At the PET-OMat-S (machine-learned potential) level, neutral C at an interstitial site (C_i) in cobalt ditelluride in Pnnm, #58 (24-atom cell, Te-rich growth conditions) shows a defect formation enthalpy ΔHf of 3.93 eV.

At the DFT-PBEsol level, the (001) facet of fcc titanium (12.3 Å thick layer) shows a density of states N(E) averaged over approximately EF ± 0.2 eV of 2.047 states/eV per atom.

At the PET-MAD-S 1.6 (machine-learned potential) level, the (11-20) surface of InAlPAs in R3m (6.1 Å film) shows a γ_surf of 0.74 J m⁻².

According to DFT (LDA), the (010) facet of TiMoP2 in Imm2, #44 (6.6 Å thick layer) has a work function Φ of 4.63 eV.

At the DFT-PBE level, B3N2P in Cm, #8 shows a computed max. energy gap near EF of 1.160 eV and a computed energy gap between occupied and unoccupied states of 1.160 eV.

At the DFT-PBE level, L12 MnZn3 (remark: not the ground state) shows a cell parameter a of 3.805 angstrom, a theoretical density of 7.569 g cm⁻³, an average nearest-neighbor distance of 2.690 angstrom and a shortest interatomic distance of 2.690 angstrom. Experimentally, MnZn3 (Pm-3m) has a = 3.86 Å (diffraction).

According to PET-OMAD-S (machine-learned potential), Cd4TeSe2S in P-42m, #111 has a V/N of 28.7 Å3/atom.

According to DFT-PBEsol, the (11-20) facet of InAlAsSb in P3m1, #156 (6.5 Å thick layer) has an average nearest-neighbor distance of 2.541 angstrom, an extent of the slab's atomic coordinates along the surface normal of 4.871 angstrom and a shortest interatomic distance of 2.421 angstrom.

According to PBE+SOC, Ge replacing As (Ge_As) (10-fold site) in CoAgAs4 in R-3m, #166 (doped with 25% germanium) has a density of states N(E) averaged over approximately EF ± 0.4 eV of 0.519 states/eV per atom.

At the SevenNet-l3i5 (machine-learned potential) level, the (010) facet of Ca4CTeI2 in C2/m, #12 (4.2 Å thick layer) shows a γ_surf of 0.37 J m⁻².

At the DFT-PBE level, ZrAsPS6 in Pm, #6 shows a compression modulus of 17 GPa.

According to rSCAN, ScBiAlGaO6 in R3, #146 (remark: doubtful: it includes the strain energy of another functional's geometry) has a ΔH_mix relative to ScBiAl2O6 (R3) and ScBiGa2O6 (R3) of 8.708 meV per atom.

At the EAM (force field) level, the (110) surface of W4Mo3 in I4/mmm (11.1 Å film) shows a γ_surf of 2.41 J m⁻².

At the DFT-PBE level, the (100) facet of magnesium metatitanate in C2/m, #12 (6.3 Å thick layer) shows an electron affinity (EA) of 3.60 eV.

At the WC level, the (001) facet of rock-salt zirconium mononitride in Fm-3m, #225 (20.4 Å thick layer) (remark: doubtful: it includes the strain energy of another functional's geometry) shows a γ_surf of 1.66 J m⁻².

At the DFT-PBEsol level, Ti3Se4 in P6_3/m, #176 shows a cell parameter a of 9.790 angstrom and a unit cell dimension c of 3.500 angstrom.

According to PET-OMAD-S+D3(BJ) (machine-learned potential), CdMg3Se2Te2 in Cmm2, #35 has a V/N of 28.9 Å3/atom.

At the DFT-PBE level, Zn replacing Au (Zn_Au) (next to 4 Au, 4 Mo and 4 Pt) in Mo2Pt3Au3 in P4mm, #99 (doped with 16.7% zinc) shows a density of states N(E) averaged over approximately EF ± 0.4 eV of 1.464 states/eV per atom.

According to DFT-PBEsol, WMo3 in P2/m, #10 has a density of states N(E) averaged over approximately EF ± 0.4 eV of 0.613 states/eV per atom.

At the DFT-r2SCAN level, the (10-10) facet of CoCuSn2 in P-3m1, #164 (10.3 Å thick layer) shows a work function Φ of 4.39 eV.

According to DFT-r2SCAN, Ga substituting for Si (site 4 of 6) in Sn2Ge3Si3 in P1 (1 in 12) (remark: doubtful: it includes the strain energy of another functional's geometry) has an energy of substitution of -0.10 eV.

According to DFT (LDA), SnGeSiC in Pmn2_1, #31 has a density of states N(E) averaged over approximately EF ± 0.4 eV of 0.295 states/eV per atom.

At the DFT-HSE06 level, the (001) facet of c-titanium(IV) sulfide (9.8 Å thick layer) shows an ionization potential (IP) of 6.44 eV.

At the DFT-PBEsol level, neutral antisite Ge on the Si sublattice (Ge_Si) (site 1 of 2) in SnGe5Si2 in P3m1, #156 (supercell of 32 atoms) shows a density of states N(E) averaged over approximately EF ± 0.4 eV of 0.096 states/eV per atom.